rhombohedral chromium(III) fluoride (CrF3) (R-3c) (+3.6% biaxial strain parallel to (0001)) was studied in SevenNet-l3i5 (machine-learned potential), where its volume equals 13.3 Å^3/atom. Within PBE+U, VReO4 (Cmcm) is found to have a volume of 10.9 Å^3/atom. MgRuSn4 (I4/mcm) (-1.2% biaxial strain in the (001) plane) was studied in PET-OMat-S (machine-learned potential), where its volume equals 21.9 Å^3/atom. Experiment gives unstrained MgRuSn4 (I4/mcm) a volume of 21.21 Å³/atom (diffraction). trigonal Sn4Si4C5Ge3 (P3m1) (+2.25% biaxial strain parallel to (10-10)) was studied in rev-vdW-DF2, where its volume equals 18.0 Å^3/atom. Within PET-OMat-S (machine-learned potential), trigonal Zr2NbO6 (P-3m1) (+1% biaxial strain parallel to (11-20)) is found to have a volume of 11.1 Å^3/atom. Within PW91, rhombohedral CoPtOSe (R3m) ([1-100] axis strained uniaxially by +1.5%) is found to have a volume of 14.4 Å^3/atom. hexagonal Co12ZrGdP7 (P-6) was studied in PBE+U, where its volume equals 11.8 Å^3/atom. In3PAsSb (Cm) (+1.2% biaxial strain in the (100) plane) was studied in GGA-PBE, where its volume equals 31.6 Å^3/atom. Heusler SnFe2Ti (Fm-3m) was studied in DFT-LDA, where its volume equals 13.0 Å^3/atom. As measured, it has a volume of 14.01 Å³/atom (diffraction). Within GGA-PBEsol, NaV2O5 (Pmmn) (started as Pmmn) is found to have a volume of 12.2 Å^3/atom. Experiment gives it a volume of 12.12 Å³/atom (diffraction). Within PBE+D3(BJ), tetragonal ordered K0.5Na0.5LiSe (P4mm) (+2% biaxial strain parallel to (001)) is found to have a volume of 21.8 Å^3/atom. β-lanthanum was studied in r²SCAN, where its volume equals 36.8 Å^3/atom. Experiment gives it a volume of 37.03 Å³/atom (diffraction). Cu3Mn3BiSb2 (P3m1) was studied in SevenNet-0 (machine-learned potential), where its volume equals 19.6 Å^3/atom. orthorhombic CuY2NaS4 (Cmcm) ([001] axis strained uniaxially by +0.75%) was studied in MACE-MPA-0+D3(BJ) (machine-learned potential), where its volume equals 21.0 Å^3/atom. 1T-iridium ditelluride (+0.75% biaxial strain parallel to (11-20)) was studied in PBE+D3(BJ), where its volume equals 23.9 Å^3/atom. As measured, unstrained IrTe2 (C2) has a volume of 23.77 Å³/atom (100 K, diffraction). trigonal AlCoAg2 (P3m1) was studied in GGA-PBEsol, where its volume equals 14.6 Å^3/atom. cubic zinc selenide was studied in PBE+D3(BJ), where its volume equals 22.5 Å^3/atom. In the lab, it shows a volume of 22.55 Å³/atom (diffraction). hexagonal SbBN2 (P-6m2) was studied in rev-vdW-DF2, where its volume equals 12.1 Å^3/atom. tetragonal Au3PtCo2Fe2 (P4mm) was studied in EAM (force field), where its volume equals 13.7 Å^3/atom. cubic rhodium germanide (RhGe) (Pm-3m) was studied in PET-OMat-S (machine-learned potential), where its volume equals 14.6 Å^3/atom. As measured, RhGe (Pnma) has a volume of 15.01 Å³/atom (diffraction). trigonal ordered AgGaS0.25Se1.75 (P3m1) (at 2 GPa) was studied in rev-vdW-DF2, where its volume equals 23.6 Å^3/atom. Within PET-MAD-S 1.6 (machine-learned potential), tetragonal S2MoO9 (P4/mmm) is found to have a volume of 11.1 Å^3/atom. Within GGA-PBEsol, Zr4CAs4 (I4/mmm) (at 1.5 GPa) is found to have a volume of 25.2 Å^3/atom. tetragonal ordered Ba0.5Sr0.5PbO3 (P4mm) was studied in DFT-LDA, where its volume equals 15.5 Å^3/atom.